DFT results

[DFT-HSE06] Co2PtNi (I4/mmm), -2% biaxial strain in the (100) plane: average volume per atom = 12.8 Å^3/atom
[HSE06+D3(BJ)] W2MoS6 (Cm), +1.2% biaxial strain in the (001) plane: average volume per atom = 17.0 Å^3/atom
[DFT-HSE06] AlIn4NSb4 (No. 160): average volume per atom = 29.8 Å^3/atom
[PET-OMat-S (machine-learned potential)] B3P2Sb (P3m1), -1% biaxial strain in the (0001) plane: average volume per atom = 13.7 Å^3/atom
[HSE06+D3] BiC2O3 (No. 12), (100) in-plane biaxial strain of -2.4%: average volume per atom = 13.9 Å^3/atom
[DFT-PBEsol] GaAlO2 (R-3m), -1.2% uniaxial strain along [1-100]: average volume per atom = 10.3 Å^3/atom
[PET-OMat-S+D3(BJ) (machine-learned potential)] GaInSe2 (No. 156): average volume per atom = 26.8 Å^3/atom
[DFT-r2SCAN] NbAl3 (P4/mmm): average volume per atom = 16.4 Å^3/atom
[DFT-r2SCAN] AgPt3 (No. 12): average volume per atom = 15.6 Å^3/atom; vs expt.: AgPt3 (Pm-3m): volume 14.83 Å³/atom (diffraction)
[PET-OMAD-S (machine-learned potential)] KLi6O6P (No. 166): average volume per atom = 8.6 Å^3/atom
[DFT-HSE06] AlGaY2 (No. 123): average volume per atom = 23.1 Å^3/atom
[DFT-r2SCAN] Au2ScZr (No. 99): average volume per atom = 19.9 Å^3/atom
[SG4] LiNi2P2 (No. 139), (001) in-plane biaxial strain of +4.5%: average volume per atom = 13.3 Å^3/atom; vs expt.: unstrained LiNi2P2 (I4/mmm): volume 13.04 Å³/atom (diffraction)
[DFT-HSE06] PtRu (No. 129): average volume per atom = 14.2 Å^3/atom
[DFT (LDA)] BeMg3S4 (No. 215): average volume per atom = 19.6 Å^3/atom
[DFT (LDA)] Se2SnTe2Zr (No. 156): average volume per atom = 26.3 Å^3/atom
[r2SCAN+rVV10] Nb2Al (I4/mcm): average volume per atom = 17.4 Å^3/atom
[DFT-PBEsol] CHf2N3Ti2 (No. 47): average volume per atom = 10.6 Å^3/atom
[SG4] AsCd2Ge2P3 (No. 5), under uniaxial strain of +1% in the [100] direction: average volume per atom = 22.8 Å^3/atom
[MACE-MPA-0 (machine-learned potential)] HfMnRu2 (No. 123): average volume per atom = 15.2 Å^3/atom
[DFT-r2SCAN] YIn2Te2S2 (Cm): average volume per atom = 28.6 Å^3/atom
[HISS] AlNi6Zr (No. 123): average volume per atom = 11.7 Å^3/atom
[WC] Ga2AlP2As (I-4m2), at 2 GPa: average volume per atom = 21.0 Å^3/atom
[SevenNet-0 (machine-learned potential)] BrClLi2 (No. 115), at 2 GPa: average volume per atom = 21.5 Å^3/atom